At the PBEsol level, LaLiGe [P63mc] shows a shear modulus (Hill average) of 38.47 GPa, a Young's modulus (Hill average) of 93.78 GPa, an elastic constant C11 of 110.9 GPa, an elastic constant C12 of 32.27 GPa, an elastic constant C13 of 34.49 GPa and an elastic constant C33 of 80.74 GPa.
At the BLYP level, AgSb [P3m1] (remark: doubtful: it relaxed to a cell whose proportions differ from the given one's by over 8%) shows a calculated band gap of 0.00 eV.
At the PBE level, YAlN2 [P3m1] shows a lowest optical phonon at the zone centre (negative if imaginary) of 169.3 cm⁻¹.
At the PBEsol level, calcite calcium carbonate (+3% uniaxial strain along [0001], other dimensions held) shows a hole mass (harmonic mean over directions) of 2.511 m_e, an energy relative to the unstrained cell of 2.273 meV/atom and a uniaxial stress, positive in tension of 2.450 GPa.
According to PBEsol+SOC, rock-salt hafnium(IV) carbide has a volume of 12.2 Å³/atom.
According to PBEsol, TiHfCN [P3m1] has an energy of formation of -1.23 eV/atom.
At the PBEsol level, tetragonal calcium dicarbide (+0.5% uniaxial strain along [110]) (remark: without LO-TO splitting) shows a top optical phonon of 1862 cm-1. When unstrained CaC2 (I4/mmm) is measured, the highest zone-centre phonon is 1864 cm⁻¹ (powder, Raman at room temperature).
At the PBEsol level, antiperovskite Sr3NSb shows a Poisson's ratio (Hill average) of 0.178, a longitudinal speed of sound in a polycrystal of 4.654 km/s, a transverse speed of sound in a polycrystal of 2.913 km/s and an elastic Debye temperature of 317.7 K.